At the MACE-MPA-0 (machine-learned potential) level, MgCr2SnO6 (R3, no. 146) (at the lattice parameters of MnCr2SnO6) shows a lowest optical phonon at the zone centre (negative if imaginary) of 179.3 cm⁻¹. According to DFT (PBEsol), InAlN2 (R-3m, no. 166) (at 10 GPa) has a calculated band gap of 2.24 eV. As measured, Al0.5In0.5N (alloy, wurtzite, P63mc) has an optical gap of 2.56 eV (film, sputtered on sapphire, degenerate n-type 10^20-10^21 cm-3, Burstein-Moss shifted). At the DFT (r2SCAN) level, wurtzite ZnSe (P63mc) (-1.5% biaxial strain in the (10-10) plane) shows a volume of 22.4 Å³ per atom. When unstrained ZnSe (P63mc) is measured, the volume is 22.39 Å³/atom (diffraction). At the DFT (PBEsol) level, AgCuVSO3 (P1) shows a lowest optical phonon at the zone centre (negative if imaginary) of 64.75 cm⁻¹.